Calculations on the (010) surface of KTlCu2Cl4 [I222] (11.0 Å film) with WC yield an ionization energy of 5.93 eV.
Calculations on a Mg$_3$SSe$_2$(100) slab [Immm] (film 9.5 angstroms in thickness) with PBEsol yield an electron affinity of 3.88 eV.
With HSE06, we obtain for a MgCdSSe(010) slab [Pm] (film 6.2 angstroms in thickness) a computed band gap of 3.16 eV.
Calculations on arsenic replacing phosphorus (site 3 of 7) in Ga$_6$AlP$_7$ [R3m] (on 1 of 21 sublattice sites) with revPBE0 yield a computed widest gap near the Fermi level of 2.966 eV and a computed gap between filled and empty levels of 2.966 eV.
With r²SCAN, we obtain for a neutral rhodium monovacancy in MgRhPdGa [F$\bar{4}$3m] (calculated in a cell of 32 atoms) a mean outward shift of the defect site's first shell of neighbours of -0.056 Å and a largest shift of a host atom of 0.135 Å.
Calculations on a neutral arsenic monovacancy in InGa$_2$N$_2$As [Imm2] (30-atom host supercell, chemical potentials taken from the elemental phases) with r²SCAN yield a defect formation energy of -1.15 eV.
Calculations on a (11$\bar{2}$0) surface slab of LiBr (thickness of about 8 Å, with substitution of the outermost Br by I) with HSE06 yield an electron affinity of 1.96 eV.
With SG4, we obtain for Sc$_4$CSe$_2$S [Cmmm] a volume of 17.4 Å³/atom.
Calculations on V substituting for Ti in TiTa2Nb5 [I4/mmm] (1 in 4) with HSE06 yield a density of states within about 0.4 eV of the Fermi level of 1.224 states/eV per atom.
Calculations on Ga substituting for Ge (site 5 of 5) in Ge5Si [P-1] (1 in 20) with MS2 yield a computed widest gap near the Fermi level of 0.390 eV and a computed gap between filled and empty levels of 0.000 eV.
Calculations on Zn$_2$CdO$_3$ [Cmc2$_1$] with r²SCAN yield an elastic Debye temperature of 322.9 K.
With LDA, we obtain for a BaZn$_2$Sb$_2$(010) slab [Pnma] (film 6.7 angstroms in thickness) a computed band gap of 0.54 eV.
Calculations on Pd substituting for Co in a sheet of CoO2 (1 in 12) with HSE06 (remark: doubtful: it includes the strain energy of another functional's geometry) yield a substitution energy of 2.13 eV.
With PBEsol, we obtain for radium replacing rubidium (8-fold site) in Rb$_2$HgGeSe$_4$ [I$\bar{4}$] (on 1 of 8 sublattice sites) a mean distance from the doped site to its 8 nearest neighbours of 3.548 Å and a change in volume per atom of 0.124 %.
Calculations on an Ir$_4$Al(001) slab [I4/m] (film 9.6 angstroms in thickness) with r2SCAN+SOC yield a density of states within about 0.2 eV of the Fermi level of 0.869 states/eV per atom.
With r²SCAN, we obtain for indium replacing tin (site 2 of 3) in ZrMn$_6$Sn$_6$ [P6/mmm] (on 1 of 18 sublattice sites) a density of states within about 0.4 eV of the Fermi level of 0.649 states/eV per atom, a spin polarisation near the Fermi level of -39.69 %, a net spin moment of the cell of 62.79 μB and a largest spin moment on one atom of 3.770 μB.
With PBEsol+DMFT, we obtain for a TaPd(110) slab [P4/nmm] (film 7.0 angstroms in thickness) a largest lasting moment of a d shell in the paramagnet of 0.011 μB, a largest instantaneous moment of a d shell of 0.836 μB and a mass enhancement of the quasiparticles of 1.009.
Calculations on MgLaNi2P2 [P-3m1] with LDA (remark: doubtful: it includes the strain energy of another functional's geometry) yield an energy of formation of -0.96 eV/atom.
With HISS, we obtain for the (010) surface of SrCuCo2F8 [Cmmm] (10.8 Å film) an ionization energy of 7.91 eV.
With r²SCAN, we obtain for an YNi$_4$Ga$_2$Al(11$\bar{2}$0) slab [R$\bar{3}$m] (film 6.0 angstroms in thickness) a surface energy of 1.67 J/m2.
With PBEsol, we obtain for silver replacing silicon in L21 MnFe$_2$Si (on 1 of 8 sublattice sites) a lattice constant a of 5.550 Å, a mean distance from the doped site to its 8 nearest neighbours of 2.538 Å and a change in volume per atom of 1.631 %.
With PBEsol, we obtain for iodine replacing selenium (site 2 of 2) in Y$_8$GaSe$_4$S$_3$ [R$\bar{3}$m] (6.25% I substitution) a density of states within about 0.4 eV of the Fermi level of 0.402 states/eV per atom.
Calculations on Ti substituting for Si (site 1 of 2) in 4H-SiC [P63mc] (25% Ti) with GFN1-xTB (tight binding) yield a computed widest gap near the Fermi level of 0.640 eV and a computed gap between filled and empty levels of 0.640 eV. Experimentally, undoped SiC (4H, P63mc) has a band gap of 3.2 eV (indirect).
Calculations on the (110) surface of Y3Pd2Al [P4/mmm] (4.9 Å film) with SevenNet-l3i5 (machine-learned potential) yield a surface energy of 0.65 J/m2.
With r2SCAN+SOC, we obtain for W4Mo2C3 [Cm] a density of states within about 0.4 eV of the Fermi level of 0.551 states/eV per atom.
With HISS, we obtain for a SrAsH(110) slab [P2$_1$/m] (film 9.5 angstroms in thickness) a computed band gap of 1.90 eV.
With r2SCAN+D3(BJ)-ATM, we obtain for RhAg$_8$ [I4/mmm] a density of states within about 0.4 eV of the Fermi level of 0.433 states/eV per atom.
Calculations on a Nb$_2$Mo(001) slab [I4/mmm] (film 14.6 angstroms in thickness) with WC yield a density of states within about 0.2 eV of the Fermi level of 1.041 states/eV per atom.
With r²SCAN, we obtain for a BaSr$_2$Pd(001) slab [Cmcm] (film 15.5 angstroms in thickness) a work function of 2.46 eV.
With HSE06, we obtain for BiGaTeO$_6$ [P312] a computed band gap of 3.67 eV. As measured, it has a band gap of 3.49 eV (298 K, UV-vis diffuse reflectance).
With r²SCAN, we obtain for Mg substituting for Co in CoPO4 [Pnma] (1 in 8) (remark: not the ground state) a substitution energy of -3.05 eV.
Calculations on Se substituting for O (next to 2 Mo) in La2Mo2O7 [I41/amd] (1 in 28) with PBEsol yield a density of states within about 0.4 eV of the Fermi level of 0.337 states/eV per atom, a spin polarisation near the Fermi level of 56.70 %, a net spin moment of the cell of 15.95 μB and a largest spin moment on one atom of 1.300 μB.